PBEsol run on tetragonal PbSnNb2O6 (space group P4/mmm), +2.4% (100) biaxial strain finished: volume = 13.5 Å³/atom
PBEsol run on cubic BaSrNb2O6 (space group Fm-3m) finished: volume = 13.2 Å³/atom
PBEsol run on orthorhombic HfSn2SiO8 (space group Cmmm), +1.5% (001) biaxial strain finished: volume = 11.3 Å³/atom
SevenNet-l3i5 (machine-learned potential) run on cubic PtAg3 (space group Pm-3m) finished: volume = 17.3 Å³/atom
r2SCAN run on Ba2SrHf3O9 (space group Cmmm) finished: volume = 14.4 Å³/atom
PBEsol run on trigonal AuSn2Sb2 (space group P-3m1), at p = 2 GPa finished: volume = 23.9 Å³/atom
PBE+D3(BJ) run on monoclinic VPtTe4 (space group C2/m) finished: volume = 24.5 Å³/atom
PET-OMAD-S (machine-learned potential) run on MgZn2O3 (space group Imm2), +0.8% biaxial strain in the (001) plane finished: volume = 11.9 Å³/atom
PBEsol run on cubic perovskite barium stannate finished: volume = 14.0 Å³/atom; vs lab value: volume = 13.87 Å³/atom (diffraction)
PET-MAD-S 1.6 (machine-learned potential) run on tetragonal KNi2Se2 (space group I4/mmm) finished: volume = 20.0 Å³/atom; vs lab value: volume = 20.49 Å³/atom (diffraction)
PET-MAD-S 1.6 (machine-learned potential) run on Ga4PBi2Sb (space group I-42m), +4.5% uniaxial strain along [001] finished: volume = 28.4 Å³/atom
SevenNet-l3i5 (machine-learned potential) run on monoclinic SnZrSiO6 (space group P2) finished: volume = 20.9 Å³/atom
SevenNet-l3i5 (machine-learned potential) run on rhombohedral In5Sn (space group R32), +2% (0001) biaxial strain (remark: doubtful: it relaxed to a cell whose proportions differ from the given one's by over 8%) finished: volume = 27.9 Å³/atom
PBE run on monoclinic TaNbW2 (space group C2/m), C2/m-type order, 44% pairs of dissimilar atoms finished: volume = 17.0 Å³/atom
r2SCAN+rVV10 run on cubic chromium (space group Im-3m) (remark: doubtful) finished: volume = 11.2 Å³/atom; vs lab value: volume = 11.99 Å³/atom (diffraction)
PBE run on cubic cesium lead iodide (space group Pm-3m) finished: volume = 52.8 Å³/atom; vs lab value: CsPbI3 (Pnma): volume = 44.51 Å³/atom (295 K, diffraction)
MACE-MPA-0+D3(BJ) (machine-learned potential) run on trigonal Al4Te2SeS (space group P3m1) finished: volume = 26.6 Å³/atom
r2SCAN run on cubic TiRuTe (space group F-43m), +4.5% (111) biaxial strain finished: volume = 19.9 Å³/atom
WC run on monoclinic Nb3VO8 (space group C2/m) finished: volume = 11.3 Å³/atom
EAM (force field) run on orthorhombic FePtNi2 (space group Pmm2) finished: volume = 11.7 Å³/atom
PBE+rVV10L run on Pb4As (space group I4/mmm) finished: volume = 29.0 Å³/atom
PBEsol run on α-pentatantalum trisilicide, +1.6% (001) biaxial strain finished: volume = 15.9 Å³/atom; vs lab value: unstrained Ta5Si3 (I4/mcm): volume = 15.76 Å³/atom (diffraction)
r2SCAN run on monoclinic Sc2InN3 (space group C2/m), C2/m-type order, 50% pairs of dissimilar atoms finished: volume = 11.9 Å³/atom
PBEsol run on PbFCl-type samarium oxychloride finished: volume = 17.2 Å³/atom; vs lab value: volume = 17.76 Å³/atom (diffraction)